Computed values

We ran HSE06+D3 on CdIn2SnAs4 (cadmium indium tin arsenide) in I-42m, #121 and found that its volume is 27 Å³ per atom. When Co2Ga4O9 (cobalt gallium oxide) in C2/m, #12 is calculated with r2SCAN+U, the elongation of the equilibrium crystal habit is 1.15, the particle flatness (Wulff model) is 1.44, the fraction of the Wulff shape covered by the predominant {hkl} family is 34 %, the weighted surface energy of the Wulff shape is 1.25 J m⁻², the formation energy of a 5 nm nanoparticle is -1.707 eV/atom and the sphericity of the Wulff shape is 0.85. We ran DFT-r2SCAN on Pd30Zn4As (palladium zinc arsenide) in Pmmm, #47 and found that its theoretical density is 11.27 g/cm^3, its signed distance to the hull of all other phases (positive above) is 5 meV atom⁻¹, its cohesive energy is 3.97 eV/atom and its DOS at the Fermi level is 1.01 per eV per atom. When LiSc2Nb6O11 (lithium scandium niobium oxide) in P-3m1, #164 is calculated with DFT-r2SCAN, the theoretical density is 5.73 g/cm^3, the cohesive energy is 6.75 eV/atom and the DOS at the Fermi level is 0.204 per eV per atom. We ran the study of adsorption in HSE06+D4 (starting from r2SCAN's structures) on the (12-1) surface plane of AgCuSn5Te7 (silver copper tin telluride) in P1, #1 (remark: on one of two sides that nearly tie) and found that its CO adsorption energy (HSE06+D4) is -0.59 eV and its HSE06+D4 adsorption energy difference ΔE_H* − ΔE_CO* is 0.63 eV. When the Sr-Ir-Al compound Sr2IrAl in R3m, #160 is calculated with r2SCAN+rVV10, the shear modulus is 10 GPa and the tensile modulus is 27 GPa. We ran DFT-r2SCAN on the (010) surface of TlAgZn7Be7S16 in Cm (against: water) and found that its ionization potential (semilocal DFT) is 5.58 eV and its semilocal electron affinity χ = E_vac − EC is 4.66 eV. When Zn2ScTi2TaO10 in Pbcm, #57 is calculated with DFT-HSE06, the calculated Eg is 4.2 eV. When CaLaAlGeN4 in P21 is calculated with PBEsol ΔSCF, scaled to measurement, the predicted lowest Ce³⁺ 4f → 5d excitation energy is 2.41 eV. When Fe2O3 in Ia-3 is calculated with r2SCAN+U, the heat of formation is -1.7 eV/atom. When Fe2O3 (α, R-3c) is measured, the formation enthalpy is -821.3 kJ/mol (298 K). When KNaMgSnSe4 in C2/c, #15 is calculated with r2SCAN+rVV10, the theoretical density is 3.79 g/cm^3, the signed distance to the hull of all other phases (positive above) is 53 meV atom⁻¹ and the cohesive energy is 3.35 eV/atom. When P on S's site in ZnAl2S4 in Fd-3m is calculated with the study of a defect (r2SCAN, along one configuration coordinate), the room-temperature linewidth of the acceptor emission band is 0.42 eV and the total Huang-Rhys (HR) factor of the defect centre is 12.0. When the Ru-Zr-Al compound Ru2ZrAl in Fm-3m, #225 is calculated with DFT-HSE06, the calculated Eg is 0.0 eV. We ran r2SCAN+rVV10 on CsRh48Te8 (cesium rhodium telluride) in P-42m, #111 and found that its heat of formation is -0.1 eV/atom. When Cu3S2 (copper sulfide) in R-3m, #166 is calculated with DFT-PBEsol, the volume is 15 Å³ per atom. We ran r2SCANh on Cu16GaB15S32 in P-4, #81 and found that its theoretical density is 4.12 g/cm^3.